According to SOGGA, RbYS₂ (space group P3̄m1) has a volume per atom of 26.5 Å3/atom. Measurements on RbYS2 (R-3m) find a volume of 26.95 Å³/atom (302 K, diffraction). According to LDA, AgPtCu₄ (space group F4̄3m) has a volume per atom of 12.4 Å3/atom. According to r²SCAN, PtPb₂ (space group Fm3̄m) has a volume per atom of 25.7 Å3/atom. At the MACE-MPA-0+D3(BJ) (machine-learned potential) level, ordered HfS₁.₅Se₀.₅ (space group P3̄m1) shows a volume per atom of 22.1 Å3/atom. According to PBEsol, NaLi₂TlI₄ (space group Cmmm) has a volume per atom of 32.5 Å3/atom. At the r²SCAN+rVV10 level, Ta₂Ni₃Ir (space group R3̄m) shows a volume per atom of 13.3 Å3/atom. At the PBEsol level, Hg₂SnGeAs₄ (space group I4̄) shows a volume per atom of 26.6 Å3/atom. According to r²SCAN, Rh6SnSb (space group Fm-3m) has a volume per atom of 15.1 Å3/atom. At the PBEsol level, rock-salt BaSe shows a volume per atom of 35.1 Å3/atom. In experiments on it, the volume is 35.94 Å³/atom (diffraction). At the PET-OMat-S (machine-learned potential) level, Ti₃W (space group Amm2) shows a volume per atom of 16.8 Å3/atom. According to OFR2, CuBiO₂ (space group C2/m) has a volume per atom of 16.8 Å3/atom. According to r²SCAN+D3(BJ), ZrTaSnSe₆ (space group P3m1) has a volume per atom of 24.5 Å3/atom. At the vdW-DF-C09 level, ordered Al₀.₆₂₅In₀.₃₇₅ (space group Amm2) shows a volume per atom of 21.6 Å3/atom. At the rigid-ion Morse (force field) level, Sr₂Mg₃O₅ (space group Immm) (+0.8% uniaxial strain along [001]) shows a volume per atom of 13.1 Å3/atom. According to r²SCAN, Co₆SiGe₂ (space group P6̄2m) (remark: doubtful) has a volume per atom of 11.3 Å3/atom. At the r²SCAN level, Hf₂S (space group P3̄m1) shows a volume per atom of 19.3 Å3/atom. At the PBEsol level, Sc₂RhSn (space group P4/mmm) shows a volume per atom of 19.1 Å3/atom. At the PBEsol level, Ba₂TlIO₆ (space group R3̄) shows a volume per atom of 16.8 Å3/atom. At the LDA level, Ta₄NbMoC₃ (space group P3m1) shows a volume per atom of 13.3 Å3/atom. According to r²SCAN+rVV10, Ti5S2Se6Te2 (space group P3m1) (+1% biaxial strain in the (0001) plane) has a volume per atom of 22.9 Å3/atom. According to HSE06, Y₂O₂Te (space group I4/mmm) (+0.8% uniaxial strain along [100]) has a volume per atom of 19.1 Å3/atom. At the LDA level, YAgTe₂ (space group P2/m) shows a volume per atom of 29.1 Å3/atom. According to r²SCAN+rVV10, M-type LuTaO₄ (-0.5% uniaxial strain along [001]) has a volume per atom of 11.7 Å3/atom. Experimentally, unstrained LuTaO4 (P2/c) has a volume of 11.92 Å³/atom (diffraction). At the PET-OMAD-S (machine-learned potential) level, Cu₂ZnGeTe₃S (space group Cm) shows a volume per atom of 24.3 Å3/atom. According to rev-vdW-DF2, SrRhAl₄Si₂ (space group P4/mmm) has a volume per atom of 18.5 Å3/atom. According to HSE06, Sr₅OSe₄ (space group I4/mmm) (at 1 GPa) has a volume per atom of 27.9 Å3/atom. At the PBEsol level, Ga₂SnTe (space group I4̄2d) shows a volume per atom of 29.6 Å3/atom. At the SevenNet-0 (machine-learned potential) level, WRu₂Pd (space group P4/mmm) shows a volume per atom of 14.7 Å3/atom. At the AM05 level, NiSn₂ (space group Fm3̄m) shows a volume per atom of 19.8 Å3/atom. At the HSE06+D3 level, MgSnO₃ (space group P2₁/m) shows a volume per atom of 13.6 Å3/atom. According to r²SCAN+rVV10, Zn₃SnO (space group Pm3̄m) has a volume per atom of 15.5 Å3/atom. At the PET-OMat-S (machine-learned potential) level, IrPt₂Al₃ (space group Cmmm) shows a volume per atom of 14.4 Å3/atom.